r2SCAN0 gives fluorite EuF2 a calculated smallest valence-to-conduction band separation at the same k-point of 3.41 eV.

r2SCANh predicts that chalcopyrite AgAlS2 (on the r2SCAN structure) has a calculated smallest valence-to-conduction band separation at the same k-point of 3.18 eV. Measurements on it find a band gap of 3.13 eV (single crystal, room-temperature gap).

SCAN gives C15 NdIr2 an a-axis lattice constant of 7.587 Å. When it is measured, a = 7.605 Å (C15 Cu2Mg type).

r2SCAN meta-GGA predicts that monoclinic Ca3WO6 [P21/c] has a lattice constant c of 9.694 Å.

vdW-DF-cx gives marcasite-type OsP2 an a-axis lattice constant of 5.108 Å, a b-axis lattice constant of 5.908 Å and a lattice constant c of 2.923 Å. In the lab, OsP2 (Pnnm) shows a = 5.101, b = 5.902, c = 2.918 Å (diffraction, on the paper's own axes).

MS2 gives paraelectric CsH2PO4 a stiffness matrix element C33 of 33.7 GPa, a stiffness matrix element C44 of 10.9 GPa and a stiffness matrix element C66 of 6.2 GPa.

HSE06+D3 gives orthorhombic Sr(N3)2 [Fddd] a calculated smallest valence-to-conduction band separation at the same k-point of 5.05 eV.

revPBE+D3 gives tetragonal Be4B [P4/nmm] a rigidity modulus μ of the isotropic aggregate of 178 GPa, a polycrystalline Young's modulus E of 386 GPa, a Poisson's ratio (polycrystalline average) of 0.0842, a stiffness matrix element C11 of 435 GPa, a stiffness matrix element C12 of -29.6 GPa and a stiffness matrix element C13 of 55.3 GPa. In the lab, Be4B (P4/nmm) shows a shear modulus of 135 GPa (ceramic, contains BeO and BeB2 impurities and some porosity) and a Poisson's ratio of 0.094 (ceramic, 1.5% voids).

HSE06 hybrid DFT predicts that triclinic TlInP2Se6 [P-1] (remark: it relaxed far from the starting structure) has an a-axis lattice constant of 6.537 Å, a b-axis lattice constant of 8.242 Å, a lattice constant c of 12.271 Å, an angle between the b and c axes of 103.52 degrees, an angle β between lattice vectors a and c of 94.37 degrees and a unit cell angle ∠(a, b) of 107.43 degrees.

r2SCAN+D4 gives orthorhombic Ba2GdInSe5 [Cmc21] a μ_spin(Gd) of 6.98 μB.

BEEF-vdW predicts that trigonal TiBr2 [P-3m1] has a μ_spin(Ti) of 1.52 μB.

MS2 gives Na3Li(SO4)2·6H2O [R3c] a calculated energy gap of 5.58 eV.

DFT (PBE) gives hexagonal CdS an a-axis lattice constant of 4.195 Å and a lattice constant c of 6.826 Å. In experiments on it, a = 5.83 Å.

HSEsol gives olivine LiFePO4 (remark: in its own antiferromagnetic order) a magnetization M of 0.00 Bohr magnetons per atom. In the lab, LiFePO4 (Pnma) shows a saturation moment per atom of 0.6286 μB (orthorhombic olivine, single crystal, in a saturating field, 5 K, pulsed-field magnetization).

revPBE+D3 predicts that CrSb2 [Pnnm] (remark: D3 may have made this false) has a volume of 21.9 Å³/atom. Experiment gives CrSb2 (Pnnm) a volume of 22.59 Å³/atom (diffraction).

rVV10 gives 1T-VSe2 [P-3m1] a rigidity modulus μ of the isotropic aggregate of 23.0 GPa, a polycrystalline Young's modulus E of 57.2 GPa, a Poisson's ratio (polycrystalline average) of 0.243, a stiffness matrix element C11 of 96.3 GPa, a stiffness matrix element C12 of 11.1 GPa and a stiffness matrix element C13 of 21.4 GPa.

vdW-DF2 predicts that hexagonal Fe2P has a magnetization M of 0.99 Bohr magnetons per atom. When Fe2P (P-62m) is measured, the saturation moment per atom is 0.9567 μB (hexagonal Fe2P type, magnetisation).

B3LYP gives pyrochlore Sn2Ta2O7 a formation energy of -2.39 eV atom⁻¹.

HSE06 hybrid DFT predicts that tetragonal zircon BiVO4 [I41/amd] has an incompressibility of 122 GPa. As measured, BiVO4 (C2/c) has a bulk modulus of 150 GPa.

r2SCAN with spin-orbit coupling, by independent particles and with the shift to HSE06's gap, where absorption reaches 1 per μm gives orthorhombic InBr [Cmcm] (on the r2SCAN+rVV10 structure) (remark: by direct transitions alone, 0.50 eV above the indirect gap) a calculated optical bandgap of 1.68 eV. In the lab, it shows a band gap of 2.13 eV (an indirect exciton gap, at 2 K, by wavelength-modulated absorption, on a single crystal).

r2SCAN-L gives vaesite (NiS2) (remark: in its own antiferromagnetic order) a magnetization M of 0.00 Bohr magnetons per atom.

HSE06 hybrid DFT predicts that cubic KTaO3 [Pm-3m] (remark: the highest polar mode's) has a Γ-point TO mode frequency of 528 cm-1.

vdW-DF2 predicts that monoclinic Bi3O4Cl [C2/c] has a formation energy of -1.44 eV atom⁻¹.

HSE06 hybrid DFT gives corundum-type Mg4Nb2O9 a calculated energy gap of 5.38 eV.